First-principles data

HSE06 gives the (100) facet of Cs2AgAuCl6 in No. 139 (14.4 Å thick film) an E_vac − E_VBM of 6.98 eV.
PBEsol+D3 predicts that the (001) facet of Ca2LaSbO6 in No. 14 (12.3 Å thick film) (remark: doubtful: the cells may differ in a second way, such as a distortion that only some of them made, so their differences needn't come from the stated change) has an E_vac − E_VBM of 3.91 eV.
HSE06 gives the (100) facet of BeHgS2 in No. 33 (16.0 Å thick film) an E_vac − E_VBM of 6.59 eV.
rev-vdW-DF2 predicts that a sheet of α-MgCl2 in R-3m (2 layers) has an E_vac − E_VBM of 8.33 eV.
SCAN gives the (110) facet of TlCl in No. 225 (11.2 Å thick film) an E_vac − E_VBM of 5.65 eV.
HSE06 predicts that the (100) facet of BaCuSeF in No. 129 (4.2 Å thick film) has an E_vac − E_VBM of 4.37 eV. When BaCuSeF (P4/nmm) is measured, the ionisation energy is 5.17 eV (film, XPS/UPS).
r²SCAN+SOC predicts that the (001) facet of LiTlHgTe2 in No. 12 (9.1 Å thick film) has an E_vac − E_VBM of 4.77 eV.
HISS predicts that the (010) facet of BiAsS3 in No. 62 (7.5 Å thick film) has an E_vac − E_VBM of 5.97 eV.